Simulation summary

Q: What does hybrid DFT (HSE06) give for Yb₂O₂S (ytterbium oxysulfide) (space group P-3m1, #164)?
A: The volume is 15.3 Å³/atom.

Task: estimate the DFT (LDA) result for ZnGePAs (010) (space group Cc, #9) (15.7 Å film) (remark: doubtful: it includes the strain energy of another functional's geometry).
Answer: surface energy 0.89 J/m2

Q: What does DFT-PBEsol give for a (10-10)-oriented surface of IrCo₅ intermetallic (space group P-62m, #189) (11.3 Å film)?
A: The surface energy is 2.87 J/m2.

Q: What does TASK give for the (001) surface of KBH4 (space group P42/nmc) (16.3 Å film) (remark: doubtful)?
A: The computed band gap is 7.18 eV.

Task: estimate the hybrid DFT (HSE06) result for RbAu₂PSe₄ (010) (space group I222, #23) (4.0 Å film).
Answer: mean distance to the nearest neighbour 2.465 Å, distance between the film's outermost nuclei 2.710 Å and shortest distance between two atoms 2.235 Å

Task: estimate the DFT (LDA) result for the (100) surface of Ti4Fe (space group I4/m) (10.6 Å film).
Answer: density of states within about 0.2 eV of the Fermi level 1.339 states/eV per atom

Q: What does DFT-PBEsol give for a (100) surface slab of Hf₂Co₂In intermetallic (about 7 Å thick (on the ordered crystal's own axes))?
A: The work function is 3.78 eV.

When undoped HfS3 (monoclinic P2_1/m, P21/m) is measured, the band gap is 2.45 eV (single crystal, UV-VIS absorption).
Q: What does HISS+SOC give for a Ni-for-S substitution (NiS) (site 3 of 3) in HfS₃ (hafnium trisulfide) (space group P2₁/m, #11) (4.17% Ni)?
A: The computed widest gap near the Fermi level is 2.090 eV and the computed gap between filled and empty levels is 2.090 eV.

Q: What does BEEF-vdW give for a (010) surface slab of FePd₅ intermetallic (about 11 Å thick, with Pt for the outermost Pd) (remark: doubtful)?
A: The density of states within about 0.2 eV of the Fermi level is 0.918 states/eV per atom.

Q: What does WC give for MgHN (110) (space group Ama2, #40) (3.5 Å film)?
A: The electron affinity is 2.47 eV.

Task: estimate the DFT-PBEsol result for a (110) surface slab of Hf₄C₃N (about 11 Å thick ({100} on the underlying cubic axes), with Si for the outermost C).
Answer: mean distance to the nearest neighbour 2.240 Å, height between the outermost atoms 11.26 Å and distance from a replaced site to the nearest atom of the rest of the film 2.486 Å

Task: estimate the DFT (r2SCAN) result for a vanadium-for-Cd substitution (next to 3 S and 1 Te) in MgCd₂STe₂ (space group P3m1, #156) (1 in 8).
Answer: lattice constant a 4.440 Å, lattice constant c 10.85 Å, mean distance from the doped site to its 4 nearest neighbours 2.544 Å and change in volume per atom -1.264 %

Task: estimate the hybrid DFT (HSE06) result for B5PAs2Sb2 (space group Imm2).
Answer: computed band gap 1.06 eV

Q: What does optB88-vdW give for S substituting for P (site 1 of 3) in Ga2Al3P5 (space group I-4m2) (1 in 25) (remark: doubtful: it includes the strain energy of another functional's geometry)?
A: The substitution energy is -0.03 eV.

Task: estimate the hybrid DFT (HSE06) result for the niobium cobalt silicide NbCoSi (space group Pnma, #62).
Answer: computed band gap 0.00 eV

Q: What does SevenNet-l3i5 (machine-learned potential) give for a neutral Cu-on-B antisite in CuB2SnO6 (space group P-1) (30-atom cell, from the pure elements)?
A: The formation energy is 6.25 eV.